First-principles data

Calculations on rutile cobalt difluoride ((001) in-plane biaxial strain of +1.6%, no out-of-plane cell relaxation) with GGA-PBEsol yield a net magnetic moment of 1.00 μB/atom.
Calculations on trigonal BiGe$_2$S$_5$V (P3m1, trigonal) (at a pressure of 6 GPa) with HSEsol yield a net magnetic moment of 0.22 μB/atom.
Calculations on cubic Co$_3$Ru (Pm$\bar{3}$m, cubic) with GGA-PBEsol yield a net magnetic moment of 0.86 μB/atom.
Calculations on CoMnV2O7 (C2) with GGA-PBEsol yield a net magnetic moment of 0.70 μB/atom.
With GGA-PBE, we obtain for orthorhombic CsSSeTi (Pmm2, orthorhombic) a net magnetic moment of 0.25 μB/atom.
With LAK, we obtain for monoclinic FeGeO$_6$Si (P2, monoclinic) a net magnetic moment of 0.44 μB/atom.
With GGA-PBEsol, we obtain for tetragonal BiFeTe$_2$Zr$_2$ (P$\bar{4}$m2, tetragonal) a net magnetic moment of 0.35 μB/atom.
With WC, we obtain for CoNiGeSi (P4mm) (on the lattice of PtNiGeSi) a net magnetic moment of 0.07 μB/atom.
With PBE+U, we obtain for rhombohedral Au$_6$Gd$_2$Tl$_3$ (R$\bar{3}$c, rhombohedral) a net magnetic moment of 1.33 μB/atom.
Experimentally, CoFe2O4 (Fd-3m) has a saturation moment per atom of 0.529 μB (inverse spinel, extrapolated to 0 K). Calculations on spinel CoFe2O4 (Fd-3m) with PBE+U yield a net magnetic moment of 1.00 μB/atom.
With PBE+U, we obtain for SrMnF5 (P212121) a net magnetic moment of 0.57 μB/atom.
Calculations on ordered ReSe0.25Te1.75 (P3m1) (in the W4SeTe7 lattice) with rev-vdW-DF2 yield a net magnetic moment of 0.00 μB/atom.
With GGA-PBE, we obtain for tetragonal CoNiSi$_2$ (P4/mmm, tetragonal) (with the lattice vectors of CoPtSi$_2$) a net magnetic moment of 0.12 μB/atom.
With GGA-PBEsol, we obtain for monoclinic Cr$_2$CuS$_2$Te$_2$ (Cm, monoclinic) ((100)-plane biaxial strain: -2.25%) a net magnetic moment of 0.73 μB/atom.
Calculations on MoMn2BiO8 (C2/m) with PBE+U yield a net magnetic moment of 0.58 μB/atom.
With r²SCAN, we obtain for tetragonal FeMnPt$_6$ (P4/mmm, tetragonal) (+1.5% uniaxial deformation along [110]) a net magnetic moment of 1.18 μB/atom.
With WC, we obtain for trigonal FeNiPt (P3m1, trigonal) a net magnetic moment of 1.24 μB/atom.
Measurements on Ni3Fe (Pm-3m) find a saturation moment per atom of 1.183 μB (magnetic induction). With GGA-PBEsol, we obtain for L12 Ni3Fe (Pm-3m) a net magnetic moment of 1.19 μB/atom.
Calculations on rhombohedral Li$_3$NbO$_8$V$_3$ (R$\bar{3}$m, rhombohedral) with GGA-PBE (remark: not the ground state) yield a net magnetic moment of 0.45 μB/atom.
Calculations on a free-standing 2D crystal of ferrous iodide (FeI$_2$) (+1.2% equibiaxial in-plane strain) with PW91 yield a net magnetic moment of 1.33 μB/atom.
Calculations on rhombohedral FeLa$_2$O$_6$Sc (R$\bar{3}$, rhombohedral) with rSCAN yield a net magnetic moment of 0.50 μB/atom.
With GGA-PBEsol, we obtain for FeCoB (Fmmm) (+1.6% biaxial strain in the (100) plane) a net magnetic moment of 0.93 μB/atom.
Calculations on monoclinic Mn$_3$Na$_2$O$_4$ (C2/c, monoclinic) with PBE+U yield a net magnetic moment of 0.00 μB/atom.
Calculations on hexagonal Ba$_2$Co$_3$O$_6$Sr (P6$_3$22, hexagonal) with PBE+U yield a net magnetic moment of 0.00 μB/atom.
Calculations on orthorhombic Ru$_3$Si$_3$VZr$_2$ (Amm2, orthorhombic) ((001) in-plane biaxial strain of +2%, no out-of-plane cell relaxation) with GGA-PBEsol yield a net magnetic moment of 0.15 μB/atom.
With GGA-PBEsol, we obtain for cubic Ba$_2$HfO$_6$Ru (Fm$\bar{3}$m, cubic) (-0.75% uniaxial deformation along [001]) a net magnetic moment of 0.20 μB/atom.
Calculations on MnPtPdNi (Pmmm) with optB86b-vdW yield a net magnetic moment of 1.18 μB/atom.
Calculations on a free-standing 2D crystal of nickel dibromide (NiBr$_2$) with TPSS yield a net magnetic moment of 0.67 μB/atom.
Calculations on hexagonal Nb$_4$Se$_8$V (P6$_3$/mmc, hexagonal) (at a pressure of 2 GPa) with r²SCAN yield a net magnetic moment of 0.14 μB/atom.
With GGA-PBE, we obtain for tetragonal Co$_2$Ge$_2$IrNi (P$\bar{4}$m2, tetragonal) a net magnetic moment of 0.48 μB/atom.
Experiment gives Fe (Im-3m) a saturation moment per atom of 2.22 μB (magnetization). Calculations on bcc elemental iron (Im$\bar{3}$m, cubic) with GGA-PBE yield a net magnetic moment of 2.18 μB/atom.
As measured, unstrained Fe1.5Co1.5Si (alloy, Fm-3m) has a saturation moment per atom of 1.405 μB (1.8 K, SQUID magnetometry). With WC, we obtain for rhombohedral Co$_3$Fe$_3$Si$_2$ (R3m, rhombohedral) ((0001)-plane biaxial strain: -3%) a net magnetic moment of 1.27 μB/atom.